DFT results

RPA@r²SCAN gives Ba₂O₃Zn [P3̄m1, No. 164] (remark: doubtful: it includes the strain energy of another functional's geometry) a formation energy of -2.18 eV per atom.
v2-sregTM predicts that GaO₃Ru [R3̄, No. 148] has a density of states within about 0.2 eV of the Fermi level of 0.342 states/eV per atom, a spin polarisation near the Fermi level of -99.66 % and a largest spin moment on one atom of 0.865 μB.
rVV10 predicts that Ta4ReTe10 [Cm] has a density of states within about 0.4 eV of the Fermi level of 0.546 states/eV per atom.
HLE17 gives AlCsS₂ [C2/c, No. 15] a mean electron effective mass of 0.40 electron masses.
rev-vdW-DF2 gives HfSe₆SnTa [Cm, No. 8] (external pressure of 4.5 GPa) a density of states within about 0.2 eV of the Fermi level of 0.253 states/eV per atom.
SevenNet-l3i5 (machine-learned potential) predicts that HO₂PbV [P4/mmm, No. 123] (remark: doubtful: it relaxed to a cell whose proportions differ from the given one's by over 8%) has a volume of 12.5 Å³ per atom.
DFT (PBEsol) gives NbC [P-6m2] a volume of 11.3 Å³ per atom. When NbC (Fm-3m) is measured, the volume is 11.16 Å³/atom (diffraction).
TM gives B₂Ga₂Ru₃ [Cmmm, No. 65] a density of states within about 0.2 eV of the Fermi level of 0.463 states/eV per atom.